DFT-LDA predicts that tetragonal V2TaGe2 (P4/mbm) (+1% uniaxial strain along [100]) has a density of states within about 0.2 eV of the Fermi level of 0.801 states/eV per atom, an energy relative to the unstrained cell of -1.124 meV/atom and a uniaxial stress, positive in tension of -0.127 GPa.
r²SCAN gives Nb5Ge3 (I4/mcm) a volume of 16.8 Å³/atom.
GGA-PBEsol predicts that trigonal NiFe2 (P-3m1) (-3% biaxial strain in the (11-20) plane, other dimensions held) has a mean distance to the nearest neighbour of 2.321 Å, a shortest distance from Fe to its first shell of neighbours of 2.310 Å and a longest distance from Fe to its first shell of neighbours of 2.426 Å.
HSE predicts that monoclinic In2Ag2Te3Se (Pc) has a computed band gap of 1.12 eV.
PBEsol+SOC gives trigonal FeI3 (ferric iodide) (P-31m) a magnetic moment of 1.13 μB/atom.
HISS predicts that 3R-TaSe2 (R3m) (at 8 GPa) has a density of states within about 0.2 eV of the Fermi level of 0.576 states/eV per atom and a mean Fermi velocity of 3.750 10⁵ m/s.
PET-OMat-S (machine-learned potential) gives Co3Pt2Si5 (P4/mmm) a formation energy of -0.30 eV/atom.
r²SCAN predicts that NiTaF6 (Fm-3m) (on the lattice of PdTaF6) has a magnetic moment of 0.13 μB/atom.
DFT-LDA predicts that rhombohedral Al4Ni2PtTi (R3m) has a computed band gap of 0.00 eV.
rMS-RPBEl gives Fe3CoMnNi (P4mm) (-0.8% biaxial strain in the (001) plane) a magnetic moment of 1.92 μB/atom.
GGA-PBEsol gives hexagonal WMo2N (P63/mmc) (remark: without LO-TO splitting) a highest zone-center phonon of 629 cm-1.
HSE12s gives monoclinic GaAgSe2O8 (C2/m) (+3.6% uniaxial strain along [001]) a computed band gap of 3.81 eV.
GGA-PBEsol gives cubic RuW2Ta (Fm-3m) a density of states within about 0.2 eV of the Fermi level of 0.851 states/eV per atom, a mean Fermi velocity of 3.858 10⁵ m/s, a shear modulus (Hill average) of 117.8 GPa, a Young's modulus (Hill average) of 311.4 GPa, an elastic constant C11 of 437.1 GPa and an elastic constant C12 of 218.7 GPa.
MACE-MPA-0 (machine-learned potential) gives orthorhombic MnCu2AgSe4 (Aem2) a shear modulus (Hill average) of 12.06 GPa, a Young's modulus (Hill average) of 33.70 GPa, a highest zone-centre vibration of the computed cell of 241.6 cm⁻¹, an energy relative to the I-42m order of 6.372 meV/atom, a Poisson's ratio (Hill average) of 0.398 and a longitudinal speed of sound in a polycrystal of 3.613 km/s.
r²SCAN predicts that B2 AlIr (Pm-3m) (+3% uniaxial strain along [110]) has a mean Fermi velocity of 3.892 10⁵ m/s, an energy relative to the unstrained cell of 12.67 meV/atom and a uniaxial stress, positive in tension of 9.736 GPa.
rev-vdW-DF2 gives VPt2S6 (P-3m1) (at 2 GPa) a volume of 17.3 Å³/atom.
GGA-PBEsol predicts that triclinic Sr4As2ClBr (P-1) (P-1 order) (remark: doubtful: it relaxed to a cell whose proportions differ from the given one's by over 8%) has a formation energy of -1.67 eV/atom.
HSE predicts that L12 Pt3Zr has a density of states within about 0.2 eV of the Fermi level of 0.097 states/eV per atom.
r²SCAN gives tetragonal GaPdMg (I4mm) an elastic constant C13 of 70.76 GPa, an elastic constant C33 of 113.2 GPa, an elastic constant C44 of 71.63 GPa and a Poisson's ratio (Hill average) of 0.305.
GGA-PBEsol gives orthorhombic ZnHg4Se4Te (Imm2) (+1% biaxial strain in the (001) plane) an energy relative to the unstrained cell of 0.742 meV/atom and a mean in-plane stress, positive in tension of 0.429 GPa.
r²SCAN gives orthorhombic PdTlCsSe2 (Imm2) a volume of 30.9 Å³/atom.
r2SCAN-L predicts that Mg3Y3CuSi2 (P-62m) has a density of states within about 0.2 eV of the Fermi level of 0.282 states/eV per atom.
TPSS gives trigonal TaHfScO6 (P-31c) a computed smallest direct gap of 3.834 eV.
GGA-PBEsol predicts that monoclinic La2Zr2O7 (lanthanum zirconium oxide) (C2/m) (+1.5% biaxial strain in the (001) plane) has a volume of 18.1 Å³/atom. As measured, unstrained La2Zr2O7 (Fd-3m) has a volume of 14.26 Å³/atom (diffraction).
GGA-PBEsol predicts that monoclinic Sr4In2Ge2BiAs (Pm) has a volume of 31.0 Å³/atom.
EAM (force field) gives rhombohedral Ag6Co (R-3m) an elastic constant C44 of 30.00 GPa, a Poisson's ratio (Hill average) of 0.353, a longitudinal speed of sound in a polycrystal of 3.938 km/s, a transverse speed of sound in a polycrystal of 1.878 km/s and an elastic Debye temperature of 248.1 K.
MACE-MPA-0 (machine-learned potential) predicts that rhombohedral Rh6Ta7 (R-3m) has a shear modulus (Hill average) of 70.97 GPa, a Young's modulus (Hill average) of 191.6 GPa, an elastic constant C11 of 328.7 GPa, an elastic constant C12 of 147.0 GPa, an elastic constant C13 of 152.2 GPa and an elastic constant C33 of 361.0 GPa.
HSE predicts that Ba5TaSb3O15 (P3m1) has a computed band gap of 2.55 eV.
rVV10 gives monoclinic C6H6N2OSe2 (P21) a bulk modulus of 16 GPa.
r2SCAN+D3(BJ) gives thiourea (thiocarbamide) (Pnma) (remark: doubtful) a lattice constant a of 7.383 Å. Experiment gives it a = 7.657, b = 8.588, c = 5.485 Å (diffraction, on the paper's own axes).
GGA-PBEsol predicts that orthorhombic PbTlI2Br (Pmmm) (at 1.5 GPa) has a hole mass (harmonic mean over directions) of 0.252 m_e.
AM05 gives orthorhombic NiPt4Fe5 (Pmmm) a computed band gap of 0.00 eV.